First-principles data

## BaSrZr2O6 (Amm2), +4.5% biaxial strain in the (001) plane
DFT (PBEsol) results
lattice parameter along the a axis: 8.692 Å
b lattice parameter: 6.148 Å
length of lattice vector c: 5.708 Å
D_calc: 5.481 g/cc
average nearest-neighbor distance ⟨d_NN⟩: 2.257 Å
minimum distance from Zr to its nearest neighbors: 2.094 Å

## PtNiGeSi (Pm)
DFT (PBEsol) results
lattice parameter along the a axis: 5.427 Å
b lattice parameter: 3.535 Å
length of lattice vector c: 5.871 Å
D_calc: 10.45 g/cc
average nearest-neighbor distance ⟨d_NN⟩: 2.379 Å
angle between the a and c axes of the conventional cell: 90.69 degrees

## 4H-ZnS (P63mc), started as P63mc (form 1)
DFT (PBEsol) results
lattice parameter along the a axis: 3.785 Å
length of lattice vector c: 12.39 Å
D_calc: 4.210 g/cc
average nearest-neighbor distance ⟨d_NN⟩: 2.319 Å
shortest distance between zinc and a neighbouring atom: 2.318 Å
experimental value: a = 3.82, c = 12.48 Å (4H); ZnS (wurtzite, P63mc): density = 4.102 g/cm³

## BaMn4B (Pnma)
DFT (PBE) results
lattice parameter along the a axis: 5.975 Å
b lattice parameter: 5.671 Å
length of lattice vector c: 11.63 Å

## LiNbO3-type manganese titanate, at 4 GPa
DFT (r2SCAN) results
lattice parameter along the a axis: 5.147 Å
length of lattice vector c: 13.67 Å
D_calc: 4.792 g/cc
average nearest-neighbor distance ⟨d_NN⟩: 1.910 Å
minimum distance from Mn to its nearest neighbors: 2.075 Å
longest Mn–X distance (X = first-shell neighbor): 2.235 Å
experimental value: MnTiO3 (LiNbO3 structure (MnTiO3-II), R3c) at ambient pressure: density = 4.68 g/cm³; MnTiO3 (R3c) at ambient pressure: a = 5.205, c = 13.7 Å

## TeSe5 (C2)
DFT (PBEsol) results
lattice parameter along the a axis: 12.64 Å
b lattice parameter: 4.070 Å
length of lattice vector c: 7.111 Å
D_calc: 5.699 g/cc
average nearest-neighbor distance ⟨d_NN⟩: 2.487 Å
angle between the a and c axes of the conventional cell: 123.7 degrees

## Al2AsSb (P3m1), -1% biaxial strain in the (0001) plane
DFT (r2SCAN) results
lattice parameter along the a axis: 4.137 Å
length of lattice vector c: 20.79 Å
D_calc: 4.053 g/cc
average nearest-neighbor distance ⟨d_NN⟩: 2.520 Å
minimum distance from Sb to its nearest neighbors: 2.596 Å
longest Sb–X distance (X = first-shell neighbor): 2.669 Å

## anti-CdI2-type silver subfluoride
DFT (PBE) results
lattice parameter along the a axis: 3.045 Å
length of lattice vector c: 5.795 Å
D_calc: 8.378 g/cc
average nearest-neighbor distance ⟨d_NN⟩: 2.505 Å
experimental value: a = 2.989 Å (anti-CdI2 type), density = 8.6 g/cm³ (298 K)

## In3GaTe4 (I422), -3% biaxial strain in the (110) plane
DFT (r2SCAN) results
lattice parameter along the a axis: 8.427 Å
length of lattice vector c: 6.971 Å
D_calc: 6.210 g/cc
average nearest-neighbor distance ⟨d_NN⟩: 2.980 Å
minimum distance from Te to its nearest neighbors: 2.806 Å
longest Te–X distance (X = first-shell neighbor): 2.824 Å

## chalcopyrite cadmium germanium arsenide
DFT (r2SCAN) results
lattice parameter along the a axis: 5.984 Å
length of lattice vector c: 11.30 Å
D_calc: 5.494 g/cc
average nearest-neighbor distance ⟨d_NN⟩: 2.498 Å
minimum distance from As to its nearest neighbors: 2.447 Å
longest As–X distance (X = first-shell neighbor): 2.649 Å
experimental value: a = 5.945, c = 11.215 Å (tetragonal chalcopyrite, high-resolution XRD), density = 5.6 g/cm³ (chalcopyrite, pycnometric)

## HFeSe2 (Pnnm), +2% biaxial strain in the (001) plane
DFT (PBE) results
lattice parameter along the a axis: 5.385 Å
b lattice parameter: 6.025 Å
length of lattice vector c: 3.624 Å
D_calc: 6.067 g/cc
average nearest-neighbor distance ⟨d_NN⟩: 1.899 Å
minimum distance from Fe to its nearest neighbors: 2.416 Å

## distrontium rhodate (I4/mmm), at 5 GPa
DFT (PBEsol) results
lattice parameter along the a axis: 3.831 Å
length of lattice vector c: 12.40 Å
D_calc: 6.240 g/cc
average nearest-neighbor distance ⟨d_NN⟩: 2.077 Å
minimum distance from Sr to its nearest neighbors: 2.373 Å
longest Sr–X distance (X = first-shell neighbor): 2.718 Å
experimental value: Sr2RhO4 (K2NiF4 type, I4/mmm) at ambient pressure: a = 3.85, c = 12.9 Å (sample not phase-pure, X-ray diffraction)

## SrMnBi2 (P4/nmm)
DFT (PBEsol) results
lattice parameter along the a axis: 4.502 Å
length of lattice vector c: 11.21 Å
D_calc: 8.198 g/cc
average nearest-neighbor distance ⟨d_NN⟩: 3.045 Å

## GST124 (R3m), +1.5% uniaxial strain along [1-100]
rev-vdW-DF2 results
lattice parameter along the a axis: 4.323 Å
length of lattice vector c: 40.99 Å
D_calc: 6.261 g/cc
average nearest-neighbor distance ⟨d_NN⟩: 2.994 Å
minimum distance from Te to its nearest neighbors: 2.853 Å
longest Te–X distance (X = first-shell neighbor): 3.259 Å
experimental value: unstrained GeSb2Te4 (stable, layered, R-3m): density = 6.467 g/cm³ (calculated from lattice parameters)

## Sr7CaTi8O24 (Pm-3m), -1% biaxial strain in the (111) plane
DFT (PBE) results
lattice parameter along the a axis: 7.833 Å
D_calc: 4.908 g/cc
average nearest-neighbor distance ⟨d_NN⟩: 2.114 Å
minimum distance from Sr to its nearest neighbors: 2.746 Å
longest Sr–X distance (X = first-shell neighbor): 2.804 Å
strain perpendicular to the (111) plane: 0.645 %

## GeSi3O8 (C2), -0.75% biaxial strain in the (001) plane
DFT (PBE) results
lattice parameter along the a axis: 7.152 Å
b lattice parameter: 7.149 Å
length of lattice vector c: 7.103 Å
D_calc: 2.605 g/cc
average nearest-neighbor distance ⟨d_NN⟩: 1.639 Å
minimum distance from Ge to its nearest neighbors: 1.753 Å